Simulation summary

GGA-PBEsol run on Li [Im-3m] finished: elastic constant C44 = 10.51 GPa, Poisson's ratio (Hill average) = 0.359 [measured: C44 10.8 GPa (bcc, single crystal, 78 K, adiabatic), Poisson's ratio 0.381 (acoustic pulse-echo)]
GGA-PBEsol run on HfTaNbN₃ [I4mm] finished: elastic constant C33 = 622.7 GPa, elastic constant C44 = 66.31 GPa, Drude plasma energy (mean over directions) = 8.750 eV, Drude plasma energy (in the basal plane) = 9.930 eV, Drude plasma energy (along c) = 5.697 eV, resistivity times mean free path, ρλ (mean over directions) = 6.111 10⁻¹⁶ Ω m²
rev-vdW-DF2 run on B2 RhY [Pm-3m] finished: Drude plasma energy (mean over directions) = 4.246 eV, resistivity times mean free path, ρλ (mean over directions) = 14.76 10⁻¹⁶ Ω m²
GGA-PBEsol run on beta′-MgAg, under biaxial strain of +3% in the (001) plane (remark: doubtful: the k-mesh, or the interpolation on it, may be too coarse) finished: mean in-plane stress, positive in tension = 2.690 GPa